Compound & Symmetry & Case & measured & Functional & Result \\
\hline
WTaAl2 & P4/mmm & - & - & PBEsol & lowest optical phonon at the zone centre (negative if imaginary) 75.01 cm⁻¹ \\
Al$_{2}$SbAs & P-4m2, No. 115 & - & - & PBEsol & volume 26 Å³/atom \\
MoTa & P4/nmm, No. 129 & - & - & PBEsol & bulk modulus 246 GPa \\
CsCl-type ZnY & - & +2% (001) biaxial strain, out-of-plane dimension fixed & - & SevenNet-0 (machine-learned potential) & energy relative to the unstrained cell 7.466 meV/atom; mean in-plane stress, positive in tension 2.503 GPa \\
wurtzite boron monoarsenide & P6$_{3}$mc, No. 186 & - & BAs (F-43m): volume = 13.63 Å³/atom (diffraction) & rSCAN & volume 14 Å³/atom \\
phi-In$_{2}$Ag & - & external pressure of 4 GPa & - & PBEsol & density of states within about 0.2 eV of the Fermi level 0.374 states/eV per atom; Drude plasma energy (mean over directions) 8.406 eV; Drude plasma energy (in the basal plane) 8.488 eV; Drude plasma energy (along c) 8.241 eV; resistivity times mean free path, ρλ (mean over directions) 9.107 10⁻¹⁶ Ω m²; resistivity times mean free path, ρλ (in the basal plane) 9.033 10⁻¹⁶ Ω m² \\
fluorite-type Sn$_{2}$Pt & Fm-3m, No. 225 & uniaxial [111] strain of -1.5% & unstrained Sn2Pt (Fm-3m): volume = 22.19 Å³/atom (diffraction) & MACE-MPA-0 (machine-learned potential) & volume 23 Å³/atom \\
VWN$_{2}$ & P-6m2, No. 187 & - & - & PET-OMAD-S (machine-learned potential) & elastic constant C44 184.4 GPa; Poisson's ratio (Hill average) 0.260; longitudinal speed of sound in a polycrystal 7.119 km/s; transverse speed of sound in a polycrystal 4.056 km/s; elastic Debye temperature 638.3 K \\